DFT results

* Mg3Pd [P63/mmc, hexagonal]: EAM (force field) average volume per atom 22.3 Å³/atom; vs experiment: Mg3Pd (P63cm): volume = 19.39 Å³/atom (293 K, diffraction)
* CoZnSnO4 [Imma, orthorhombic], neutral Sn-on-Co antisite defect (Sn_Co), 28-atom cell: LDA (remark: doubtful: the moment doesn't fit the electron count, so bands are partly filled on this k-mesh) total magnetic moment per cell 7.736 μB, largest atomic spin magnetic moment 2.336 μB
* CoSi(100) [Pnma, orthorhombic], 10.6 Å film: r2SCAN electron work function 4.97 eV; vs experiment: CoSi (P213): work function = 4.87 eV (polycrystal)
* Ni5Cu [P-6m2], (11-20) surface, 4.9 Å film: HSE06 (remark: doubtful: the cells may be in different spin or electronic states, so their differences needn't come from the stated change) density of states N(E) averaged over approximately EF ± 0.2 eV 0.222 states/eV per atom, degree of spin polarisation around EF 17.94 %, largest atomic spin magnetic moment 1.018 μB
* NiHfAs2 [Pnma], (001) surface, 19.4 Å film: LDA electron work function 5.02 eV
* Y2IrNi [P4/mmm, tetragonal], neutral Ir-on-Y antisite defect (Ir_Y), 32-atom cell: r2SCAN average outward displacement of the defect's nearest neighbors -0.216 angstrom, largest displacement of a host atom 0.353 angstrom
* NbZrTi2As2 [Cmcm, orthorhombic]: PET-MAD-S 1.6 (machine-learned potential) Debye characteristic temperature from elastic data 383.2 K
* Fe8Co2Si [C2/m, monoclinic]: HSEsol magnetization M 2.41 μB/atom
* Y6Ge2SbSe3 [P-1], neutral Sb-on-Se antisite (site 1 of 2), 36-atom cell: r2SCAN average outward displacement of the defect's nearest neighbors 0.040 angstrom, largest displacement of a host atom 0.055 angstrom
* InGa5PAs5 [P2, monoclinic], O substituting for As (O_As) (site 3 of 3), 1 in 10: r²SCAN+D4 substitution energy -0.51 eV
* CaFeGe2O6 [C2/c], (001) surface, 10.4 Å film: r2SCAN magnetization M 0.40 μB/atom
* Cu2SnTe3 [Cm, monoclinic]: MS1 density of states N(E) averaged over approximately EF ± 0.4 eV 0.191 states/eV per atom
* Ir3Al4 [R-3m, rhombohedral], neutral Al-on-Ir antisite defect (Al_Ir) (11-fold site), 28-atom cell: AM05 density of states N(E) averaged over approximately EF ± 0.4 eV 0.290 states/eV per atom
* Y2InAlN4 [Pm], Si substituting for Al, 1 in 4: PBEsol (remark: doubtful) substitution energy 0.69 eV
* V2Nb3Ta2C7 [R3m, rhombohedral], Ge substituting for C (Ge_C) (site 6 of 7), 4.76% Ge: r²SCAN+SOC density of states N(E) averaged over approximately EF ± 0.4 eV 0.422 states/eV per atom
* wolframite-type MgWO4, In substituting for Mg (In_Mg), 1 in 4: r2SCAN substitution energy 4.13 eV
* Ba2ZrRhO6 [Fm-3m], Sc substituting for Zr, 1 in 4: HSE06 total magnetic moment per cell 5 μB, largest atomic spin magnetic moment 1.004 μB
* ordered PtS1.5Te0.25Se0.25 [Cm, monoclinic]: LDA (remark: doubtful: it includes the strain energy of another functional's geometry) formation energy referenced to the Pm phases of Pt2S3Se and Pt2S3Te 2.354 meV per atom
* FePt3Ga [C2/c, monoclinic]: PBEsol isotropic aggregate VP 4.383 km s⁻¹, transverse sound velocity vt of the polycrystalline aggregate 2.057 km s⁻¹, Debye characteristic temperature from elastic data 284.3 K
* NiCO5 [P1, triclinic], ultrathin sheet, 1 layer: rVV10 (remark: doubtful: the run may have ended in a false, metastable or unconverged electronic or spin state) electron effective mass m* 1.69 mₑ
* MgGa2Al2 [I4/mmm, tetragonal]: PET-OMat-S (machine-learned potential) bulk modulus 57 GPa
* ordered GaSe0.5S0.5 [Pm, monoclinic], ultrathin sheet, 1 layer: HSE06+D3(BJ) computed smallest valence-to-conduction band gap at the same k-point 3.191 eV
* Sn4S3SeTe4 [Cm], neutral Se vacancy, 48-atom cell, from the pure elements: r²SCAN+SOC (remark: doubtful: it includes the strain energy of another functional's geometry) defect formation enthalpy ΔHf 0.99 eV
* Ti3Ag4 [I4/mmm, tetragonal], neutral Ag-site vacancy (V_Ag) (next to 9 Ag and 5 Ti), 35-atom cell: PBEsol+DMFT max. long-lived d moment (PM state) 0.680 μB, maximum equal-time d-shell moment 1.797 μB